Crystal, Space group, Method, Result, experiment
KYGeS4, P21, r2SCAN+rVV10, computed band gap 2.80 eV, band gap = 3.15 eV
MgIr2Al, Fm-3m, DFT-r2SCAN, ρ_calc 13.02 g/cc; energy relative to competing phases -2 meV atom⁻¹; cohesive energy 5.65 eV/atom; DOS at the Fermi level 0.23 per eV per atom, -
LiPtSn, "F-43m, no. 216", DFT-r2SCAN, formation energy per atom -0.59 eV/atom, -
rutile MgF2, P42/mnm, "r2SCAN, of the electrons alone, at long wavelengths", optical refractive index 1.397; linear birefringence 0.012, "refractive index = 1.38 (at 500 nm), size of the birefringence = 0.012 (single crystal, at 589.3 nm)"